Crystal, Symmetry, Case, Theory, Result, measured
CsRbF2, P4/mmm, -, PET-MAD-S 1.6+D3(BJ) (machine-learned potential), frequency of the lowest Γ-point optical mode (negative values denote imaginary frequencies) 24.39 1/cm, -
MgNa2SnSSe3, Cm, -, DFT-r2SCAN, effective mass of electrons 0.30 m_e, -
beta-gallia, -, -, GW (G0W0 from r2SCAN), calculated energy gap 4.55 eV, band gap = 4.6 eV (β)
rubidium silver antimonide Rb2AgSb, "Cmcm, orthorhombic", -, vdW-DF-cx, heat of formation -0.44 eV per atom, -
Y-Cu-Al compound Y2CuAl, "P4/mmm, tetragonal", -, DFT-HSE06, bulk modulus 66 GPa, -
tin zinc telluride Sn2Zn3Te5, "I-4m2, tetragonal", -, B3PW91, calculated minimum vertical band gap 1.514 eV, -
Mg-W-Au compound Mg2WAu3, "P4/mmm, tetragonal", -, DFT-PBEsol, frequency of the lowest Γ-point optical mode (negative values denote imaginary frequencies) 52.00 1/cm, -
ordered AlAs0.2Sb0.8, "Imm2, orthorhombic", at 1 GPa, DFT-r2SCAN, longest Sb bond length in the first coordination shell 2.665 Å; volumetric strain -1.625 %, -
3R-MoSe2, R3m, +1% uniaxial strain along [1-100], rVV10, mean atomic volume 21.4 Å³ per atom, -
nickel aluminum arsenide NiAlAs, "F-43m, cubic", -, SCAN, electronic density of states near the Fermi level (within about 0.2 eV) 0.219 states/eV per atom; ⟨v_F⟩ 6.103 10⁵ m/s, -
NaSTeY, "Cmmm, orthorhombic", -, r2SCAN+D3(BJ), static relative permittivity 16.5, -
sodium calcium lanthanum fluoride NaCaLaF6, "P3, trigonal", -2% biaxial strain in the (0001) plane, DFT-PBEsol, static relative permittivity 9.8, -
PtGe2, Pnnm, -, DFT-PBEsol, calculated energy gap 0.00 eV, "band gap = 0 eV (metallic, no gap)"
Ti-Al compound TiAl2, "Cmmm, orthorhombic", -, PBEsol+DMFT, max. long-lived d moment (PM state) 0.106 μB; max. d-shell μ_inst 1.651 μB; mass enhancement m*/m 1.156, -
L12 Ir3Ta, "Pm-3m, cubic", -, BLYP, mean atomic volume 15.7 Å³ per atom, volume = 14.67 Å³/atom (diffraction)
Ag2SSe2Sn, "Cmc2_1, orthorhombic", -, DFT-r2SCAN, mean atomic volume 26.6 Å³ per atom, -